Calculated properties

formula; symmetry; case; functional; remark; mean atomic volume [A^3/atom]; expt.
alpha-Bi2SeO5; -; -; rev-vdW-DF2; -; 16.1; volume 15.91 Å³/atom (293 K, diffraction)
orthorhombic SiGe; Iba2; +1.2% biaxial strain in the (001) plane; GGA-PBEsol; -; 19.7; -
chalcopyrite MgSiAs2; I-42d; -; WC; -; 23.8; -
t-Se; -; -1.5% uniaxial strain along [11-20]; revPBE+D3; -; 26.9; unstrained Se (P3121): volume 27.26 Å³/atom (diffraction)
tetragonal strontium zirconium ruthenium oxide Sr2ZrRuO6; P4/mmm; -; LDA; doubtful; 12.5; -
monoclinic Bi5SbSe4Te5; Cm; -; SevenNet-l3i5+D3(BJ) (machine-learned potential); -; 30.9; -
GaSc5N6; P-6m2; -1.5% uniaxial strain along [0001]; r²SCAN; -; 13.0; -
hexagonal intermetallic Li2HgPb; P63/mmc; -; WC; -; 22.6; -
monoclinic W4S7Se; Pm; -0.5% uniaxial strain along [010]; PET-MAD-S 1.6+D3(BJ) (machine-learned potential); -; 18.3; -
InB7P8; Imm2; -; PBE+D3(BJ); -; 16.8; -
8H-SiC; P63mc; +3% biaxial strain in the (0001) plane; GFN1-xTB (tight binding); -; 11.8; unstrained SiC (8-layer polytype, P63mc): volume 10.34 Å³/atom (diffraction)
LiCuIn2Te4; I-4; +1% biaxial strain in the (001) plane; PET-MAD-S 1.6 (machine-learned potential); -; 31.8; -
W; Im-3m; -1.5% biaxial strain in the (110) plane; SevenNet-l3i5 (machine-learned potential); -; 16.0; unstrained W (Im-3m): volume 15.85 Å³/atom (298 K, diffraction)
Sc5In2N7; C2/m; -1.5% biaxial strain in the (001) plane; PET-OMat-S (machine-learned potential); -; 11.7; -
monoclinic intermetallic W7Mo; C2/m; +0.8% uniaxial strain along [010]; EAM (force field); -; 15.9; -
orthorhombic indium gold oxide InAuO; Cmme; -1% biaxial strain in the (100) plane; PET-MAD-S 1.6 (machine-learned potential); -; 20.0; -
rhombohedral SnZn2GeO6; R3; -; GGA-PBE; -; 10.8; -
orthorhombic GeSi2; Imma; at 6 GPa; r²SCAN; -; 19.7; -
orthorhombic intermetallic TiWCu2; Pmm2; -; RPBE; -; 14.7; -
orthorhombic Mo2S3Se; Pmn21; +1.5% biaxial strain in the (010) plane; PET-MAD-S 1.6+D3(BJ) (machine-learned potential); -; 19.0; -
cubic Y2O3; Ia-3; at 8 GPa; SevenNet-0 (machine-learned potential); -; 14.5; Y2O3 (Ia-3) at ambient pressure: volume 14.90 Å³/atom (295 K, diffraction)
hexagonal calcium zirconium iridium silicide CaZrIr6Si4; P6/mmm; -; GGA-PBEsol; -; 15.8; -
cubic intermetallic CoFe; Pm-3m; -; GGA-PBE; -; 11.5; volume 11.66 Å³/atom (diffraction)
cubic TiSrO3; Pm-3m; -1.5% biaxial strain in the (001) plane; WC; -; 11.6; unstrained TiSrO3 (Pm-3m): volume 11.91 Å³/atom (diffraction)